As2OS2 [C2/m]
functional: MACE-MPA-0+D3(BJ) (machine-learned potential)
volume: 19.0 Å³ per atom

W3Sn [Pm-3n]
functional: r2SCAN meta-GGA
volume: 16.8 Å³ per atom

Mg2HgZnSe3S [Cm]
functional: MACE-MPA-0 (machine-learned potential)
volume: 26.1 Å³ per atom

WMnN2 [P63/mmc]
functional: DFT (PBEsol)
volume: 9.2 Å³ per atom

RbLiSnF6 [P312]
functional: r2SCAN meta-GGA
volume: 16.7 Å³ per atom

Fe2MnSi [P42/mmc]
functional: PET-OMat-S (machine-learned potential)
volume: 10.8 Å³ per atom
lab value: Fe2MnSi (Fm-3m): volume 10.92 Å³/atom (diffraction)

Sn2SSe3 [Cm], Cm order with 50% unlike pairs
functional: r²SCAN+D3(BJ)-ATM
volume: 32.4 Å³ per atom

C5H3Cl2HgI2P [C2/c]
functional: DFT-LDA
volume: 19.0 Å³ per atom

C23H25NO4 [P-1]
functional: HSE06+D3
volume: 9.3 Å³ per atom
lab value: volume 9.66 Å³/atom (173 K, diffraction)

Rh3ReAs4 [Pm]
functional: DFT (PBEsol)
volume: 15.4 Å³ per atom

SnNbHfS6 [Cm]
functional: r²SCAN+D3(BJ)
volume: 21.7 Å³ per atom

WV3Ta2 [R-3m], -2% biaxial strain in the (11-20) plane
functional: HSE06 hybrid DFT
volume: 15.0 Å³ per atom

AuVO3 [R-3]
functional: SCAN
volume: 12.0 Å³ per atom

C6Al2Cl10N2S4 [P-1], at 1.5 GPa
functional: HSE06+D3
volume: 20.5 Å³ per atom
lab value: C6Al2Cl10N2S4 (P-1) at ambient pressure: volume 22.63 Å³/atom (293 K, diffraction)

Ir3Si [Fm-3m]
functional: SCAN+rVV10
volume: 13.6 Å³ per atom

WMo3Te8 [Imm2]
functional: rev-vdW-DF2
volume: 25.4 Å³ per atom